DFT results

Compound	Space group	System	Method	Computed electronic band gap [eV]	measured
V3W2	I4/mmm	-	revTPSS	0.00	-
YMn2GeSi	I4mm	-	vdW-DF	0.00	-
Zr4ZnAg3In4	Imm2	-	HSE06	0.00	-
Ag2NaTa3O9	P-3m1	-	DD-r2SCANH	4.07	-
Sn2PbSiO8	C2/m	using the Sn2GeSiO8 cell parameters	HSE06	3.13	-
CSbO3	R-3m	-	HSE06+D3	2.66	-
SrCaBi2O6	R3	ε_biax = -1.5% in the (10-10) plane	r2SCAN+D3(BJ)-ATM	2.50	-
SrCaGe2Se4	P2/m	(001)-plane biaxial strain: +2.4%, cell clamped out of plane	r2SCAN	1.58	-
ZnIn2TiO6	R3	-	HSE06	4.00	-
HgHfN2	R-3m	-	LAK	1.24	-
PtAgCuAl	P42/mmc	-	optB88-vdW	0.00	-
Lu4N2S2Se	C2/m	-	r2SCAN	1.74	-
Ni2In-type CaH2	P63/mmc	initial structure: P63/mmc	TPSS	1.03	-
Na2CdTe2	P3m1	-	HSE06	1.36	-
Sc3AgAl3Ge2	P-62m	-	PBEsol	0.00	-
1T-NiTe2	-	-	r2SCAN+rVV10	0.00	band gap = 0 eV (a metal, no gap)
POF	P1	-	optB86b-vdW	4.19	-
CaBiS2Br	C2/m	-	DSH	3.18	-
Al5P2As2Sb	R3m	-	PBE0	1.57	-
VS2	R3m	-3.6% uniaxial strain along [1-100]	PBEsol	0.00	-
YRhTe	F-43m	using the ScRhTe cell parameters	HSE06	1.18	-
SnO2	Ibam	-	GW (G₀W₀@r2SCAN)	3.40	SnO2 (phase not stated): band gap = 3.5 eV (approximate value, undoped n-type)
TaTiNb4Si4	P4/m	-	MS1	0.00	-
Mg2HgZnTe4	Pmm2	-	HSE06	1.80	-